DFT results

## ordered Zr₀.₅Ti₀.₅C (P3̄m1, no. 164)
PET-OMat-S (machine-learned potential) results
E_form: -0.84 eV/atom

## orpiment (arsenic(III) sulfide), -1% biaxial strain in the (010) plane
r2SCAN+D3(BJ) results
mean atomic volume: 23.1 A^3/atom
experimental value: unstrained As2S3 (P21/c): volume = 23.14 Å³/atom (diffraction)